Task: estimate the HSE06 result for HfGeSe₃ [Pnma].
Answer: calculated band gap 1.31 eV

Task: estimate the HSE06 result for Tl2ReTc3O16 [P-1].
Answer: calculated band gap 2.90 eV

Task: estimate the HSE06 result for In₂Mg₁₀O₁₃ [P1̄].
Answer: calculated band gap 4.99 eV

Q: What does HSE06 give for ordered Hf₀.₅Zr₀.₅O₂ [Pban]?
A: The calculated band gap is 5.95 eV.

Q: What does HSE06 give for TiTe₄ [P4/mcc]?
A: The calculated band gap is 0.00 eV.

Q: What does HSE06 give for CmGe₂₆Si₂₆P [R3m]?
A: The calculated band gap is 0.70 eV.

Q: What does r2SCAN give for Al₉Fe₂Ba [P6/mmm]?
A: The calculated band gap is 0.00 eV.
Measurements on it find a band gap of 0 eV (hexagonal Al9Fe2Ba type, metallic, no gap).

Task: estimate the HSE06 result for Mg₂SbI [I4̄2d].
Answer: calculated band gap 2.29 eV